## monoclinic NdAc7O8Te4 [P21/m]
DFT (r2SCAN) results
formation energy per atom: -3.27 eV per atom

## FeAl7Nb8O32 [Pm]
DFT (r2SCAN) results
formation energy per atom: -3.00 eV per atom

## ZnTaN2 [R3m]
DFT (r2SCAN) results
formation energy per atom: -0.69 eV per atom

## Sn28O41Se [P1]
rev-vdW-DF2 results
formation energy per atom: -1.55 eV per atom

## orthorhombic TiNbNi6 [Pmm2]
DFT (r2SCAN) results
formation energy per atom: -0.34 eV per atom

## rhombohedral V12Ni8GeSi3 [R-3m]
DFT (r2SCAN) results
formation energy per atom: -0.32 eV per atom

## tetragonal CsPr3Ru4Ir4Sn2Si6 [P-4m2]
DFT (r2SCAN) results
formation energy per atom: -0.81 eV per atom

## PbRh3O6 [Cmcm]
DFT (r2SCAN) results
formation energy per atom: -0.95 eV per atom

## NaGe10MoTe8Se4 [P3m1]
HSEsol results
formation energy per atom: -0.16 eV per atom

## tetragonal NaLiLa7Co4Zn4B4 [I4mm]
r2SCAN+rVV10 results
formation energy per atom: -0.32 eV per atom

## triclinic Mg4CoV3P16O48 [P1]
r2SCAN+U results
formation energy per atom: -2.54 eV per atom

## tetragonal Sr2Ho3Ir4Ge4Si6 [P4/mbm]
DFT (r2SCAN) results
formation energy per atom: -0.80 eV per atom

## tetragonal Ru2Ta3O10 [P42/mnm]
DFT (r2SCAN) results
formation energy per atom: -2.43 eV per atom

## LaScSe3 [Cmcm], no spin
r2SCAN+rVV10 results
formation energy per atom: -2.19 eV per atom

## orthorhombic NaHf2Ta4Bi2 [Pmmm]
DFT (r2SCAN) results
formation energy per atom: 0.00 eV per atom

## orthorhombic BaLuYSn2Se [Pmmn]
r2SCAN+rVV10 results
formation energy per atom: -1.27 eV per atom

## monoclinic Ni2Mn5O12 [P2/m]
r2SCAN+U results
formation energy per atom: -1.67 eV per atom

## trigonal Ni2GeAs2TeO12 [P312]
hybrid DFT (HSE06) results
formation energy per atom: -1.30 eV per atom

## triclinic Sc17Ti4Ta4C21 [P-1]
DFT (r2SCAN) results
formation energy per atom: -0.74 eV per atom

## tetragonal Ni2CuAl [P4/mmm]
DFT (r2SCAN) results
formation energy per atom: -0.37 eV per atom
lab value: Ni2CuAl (alloy, Pm-3m): formation enthalpy -155.6 kJ/mol (high-temperature direct reaction calorimetry)

## tetragonal diplatinum silicide
r2SCAN+rVV10 results
formation energy per atom: -0.75 eV per atom
lab value: formation enthalpy -190 kJ/mol (298.15 K, calorimetry)

## monoclinic AgW2Se2S2I [Pc]
r2SCAN+rVV10 results
formation energy per atom: -0.62 eV per atom

## Sr3Cu2Al2O5Se2 [I4/mmm]
DFT (r2SCAN) results
formation energy per atom: -2.44 eV per atom

## cubic Cs2AgYCl6 [Fm-3m]
r2SCAN+rVV10 results
formation energy per atom: -2.23 eV per atom